CdTe (space group P6₃mc)
functional: DFT (PBEsol)
electron effective mass: 0.06 m₀
experiment: CdTe (F-43m): electron mass = 0.096 m_e

Mn₃Se₂ (space group P4mm)
functional: DFT (PBE)
magnetic moment: 1.81 Bohr magnetons per atom

PtTiSi (space group F4̄3m), biaxial ε∥ = -2.4%, (001) plane
functional: DFT (PBE)
ρ: 8.935 g/cm3
mean distance to the closest neighbouring atom: 2.540 Å
d_min(Pt–first shell): 2.540 Å
longest Pt–neighbour distance in the first coordination sphere: 2.540 Å
out-of-plane strain ε⊥ for the (001) orientation: 3.024 %

Bi₂VCd (space group R3̄m)
functional: DFT (PBEsol)
ρ: 10.05 g/cm3
mean distance to the closest neighbouring atom: 2.909 Å
a-axis lattice constant: 3.521 Å
c: 26.83 Å
average nearest-neighbor distance at the 6-coordinate V site: 2.789 Å